crystal & space group & case & functional & remark & E$_{f}$ [eV per atom] & experiment \\
\hline
LaScTaNbO8 & I-4 & - & PBE & doubtful: it includes the strain energy of another functional's geometry & -3.08 & - \\
ScGaO3 & R3c & - & PBEsol & - & -2.76 & - \\
rhombohedral Mg$_{3}$O$_{6}$Se & R$\bar{3}$ & - & MACE-MPA-0 (machine-learned potential) & - & -2.09 & - \\
rhombohedral CoFe$_{2}$Ni$_{2}$Pt$_{3}$ & R3m & - & PET-OMat-S (machine-learned potential) & - & -0.02 & - \\
tetragonal GeHfO$_{8}$TiZr & I$\bar{4}$ & - & r2SCAN & - & -3.09 & - \\
tetragonal BiNa$_{2}$Sn$_{5}$ & I4/mmm & - & r2SCAN & - & -0.06 & - \\
Sc4AlCu3 & Im-3m & - & PBE & - & -0.31 & - \\
monoclinic Al$_{2}$CoNi & P2/m & - & PBE & - & -0.33 & - \\
monoclinic HfN$_{4}$Si$_{2}$ & P2$_{1}$/m & - & PBEsol & - & -1.19 & - \\
orthorhombic ordered Ba$_{0.5}$Sr$_{0.5}$Si$_{6}$ & Amm2 & - & LAK & doubtful: it includes the strain energy of another functional's geometry & 0.07 & - \\
FeTeSe & Pmn21 & - & rSCAN & doubtful: it includes the strain energy of another functional's geometry & -0.18 & - \\
rhombohedral AgCu$_{3}$Mg$_{2}$ & R$\bar{3}$m & - & WC & - & -0.11 & - \\
rhombohedral PbSe$_{2}$Sn & R$\bar{3}$m & - & r2SCAN & doubtful: it includes the strain energy of another functional's geometry & -0.55 & - \\
orthorhombic ordered MoZr$_{0.5}$Ti$_{0.5}$O$_{4}$ & C222 & - & LDA & doubtful: it includes the strain energy of another functional's geometry & -2.83 & - \\
monoclinic ordered Ta$_{1.5}$Nb$_{0.5}$ZrSn & Pm & - & PBEsol & - & -0.16 & - \\
monoclinic AlNi$_{5}$ & C2/m & - & MACE-MPA-0 (machine-learned potential) & - & -0.25 & - \\
tetragonal nickel selenide (NiSe) & P4/nmm & two-dimensional structure, 1L & optB86b-vdW & doubtful: it includes the strain energy of another functional's geometry & -0.07 & - \\
rhombohedral ordered In$_{0.2}$Ga$_{0.8}$Sb & R3m & - & RPBE & doubtful: it includes the strain energy of another functional's geometry & -0.14 & - \\
monoclinic GeO$_{6}$SiZr & P2 & - & LDA & doubtful: it includes the strain energy of another functional's geometry & -2.79 & - \\
β-indium monoselenide & P6$_{3}$/mmc & two-dimensional structure, 1L & PBEsol+D3(BJ) & doubtful: it includes the strain energy of another functional's geometry & -0.32 & - \\
monoclinic Al$_{3}$AsGa$_{3}$Sb$_{5}$ & Cm & - & PBE+D3 & doubtful: it includes the strain energy of another functional's geometry & -0.17 & - \\
Fe2Co & Fmmm & - & PET-OMat-S (machine-learned potential) & - & -0.01 & - \\
hexagonal C$_{2}$WZr & P$\bar{6}$m2 & - & MACE-MPA-0 (machine-learned potential) & - & -0.44 & - \\
Fe2CoNiB4 & Pm & - & PBE & doubtful: it includes the strain energy of another functional's geometry & -0.33 & - \\
D023 zirconium trialuminide & I4/mmm & - & PBEsol & doubtful: it includes the strain energy of another functional's geometry & -0.50 & formation enthalpy -206.4 kJ/mol (D023 tetragonal (tI16), 298 K, solution calorimetry in liquid Al) \\
tetragonal Co$_{2}$Fe$_{3}$Ni & P4/mmm & - & PBEsol & - & 0.01 & - \\
triclinic Al$_{2}$InN$_{6}$Sc$_{2}$Y & P1 & - & PET-OMAD-S (machine-learned potential) & - & -1.35 & - \\
orthorhombic molybdenum diphosphide (MoP$_{2}$) & Cmc2$_{1}$ & - & PBEsol & - & -0.63 & - \\
monoclinic CoRuSi$_{2}$ & P2$_{1}$ & - & PBEsol & - & -0.67 & - \\
LaYRu6B4 & P6/mmm & - & r2SCAN & - & -0.47 & - \\
monoclinic ordered Ta$_{0.75}$Nb$_{0.25}$NO & Cm & - & SevenNet-0 (machine-learned potential) & - & -1.87 & - \\
hexagonal C$_{3}$Si$_{2}$Ti & P6$_{3}$mc & - & PET-OMat-S (machine-learned potential) & - & -0.13 & - \\